Computed values

Within HSE06@PBE, ordered In₀.₇₅Al₀.₂₅N (Cm) ((001)-plane biaxial strain: -0.75%) is found to have a calculated energy band gap of 1.36 eV.

Experimentally, Mg0.25Zn0.75O (alloy, wurtzite, P63mc) has a band gap of 3.8 eV (film, 300 K, optical absorption). MgZn3O4 (P-4m2) (+3% uniaxial strain along [110]) was studied in PBEsol, where its calculated smallest valence-to-conduction band gap at the same k-point equals 1.101 eV.

Experiment gives SnO2 (P42/mnm) a volume of 11.91 Å³/atom (diffraction). Within LDA, rutile SnO2 (P42/mnm) is found to have an average volume per atom of 12.0 Å^3/atom.

Within PET-OMAD-S (machine-learned potential), CdSiN2 (P3m1) is found to have a lowest zone-center optical phonon frequency (negative if imaginary) of 118.7 1/cm.

Within PBEsol, GeSi₃C₃Sn (P3m1) ((0001)-plane biaxial strain: +3%) is found to have a lattice parameter a of 3.453 Å, a c of 11.26 Å, a ρ_calc of 4.452 g/cm3, a mean nearest-neighbour (NN) spacing of 1.968 Å, a shortest bond length from Si to its first coordination sphere of 1.880 Å and a distance from Si to its farthest first-shell neighbor of 2.070 Å.

GaIn₂P₂As (P3m1) was studied in HSE06, where its calculated energy band gap equals 1.41 eV.

Within LDA, VSe (Fm-3m) (remark: not the ground state) is found to have a net magnetic moment μ of 1.29 Bohr magnetons per atom.

TiRuIrAl (P4mm) was studied in PET-OMat-S (machine-learned potential), where its Hill-averaged shear modulus GH equals 108.4 GPa, its modulus of elasticity (Hill average) equals 278.2 GPa, its C11 equals 333.2 GPa, its C12 equals 167.6 GPa, its C13 equals 132.1 GPa and its C33 equals 391.9 GPa.

Within PBEsol, LiYS₂ (R-3m) is found to have a Hill-averaged shear modulus GH of 32.85 GPa, a modulus of elasticity (Hill average) of 81.56 GPa, a C11 of 120.1 GPa, a C12 of 33.01 GPa and a C13 of 25.38 GPa.

AgCuS (P4/nmm) (at 12 GPa) was studied in PBEsol (remark: doubtful), where its average DOS within approximately ±0.2 eV of the Fermi level equals 0.071 states/eV per atom.

Within r²SCAN+rVV10, BaGeCO (P3m1) is found to have an average volume per atom of 20.2 Å^3/atom.

ordered Cd₀.₅Zn₀.₅Te (R3m) was studied in PBEsol, where its lowest zone-center optical phonon frequency (negative if imaginary) equals 33.89 1/cm.

In₂AlAs₃ (I-4m2) was studied in r2SCAN, where its average volume per atom equals 26.5 Å^3/atom.

ordered In₀.₅Al₀.₅P (F-43m) was studied in LDA (remark: doubtful: it includes the strain energy of another functional's geometry), where its energy per atom referenced to the P-4m2 atomic arrangement equals 13.43 meV/atom.

Within LDA, CrN (I4/mmm) (+1% biaxial strain in the (001) plane, other dimensions held) is found to have a net magnetic moment μ of 0.00 Bohr magnetons per atom.

Within PBEsol, γ-HMnO₂ ([100], [010] shear strain component = +0.75%) is found to have an average electron effective mass of 1.52 m_0.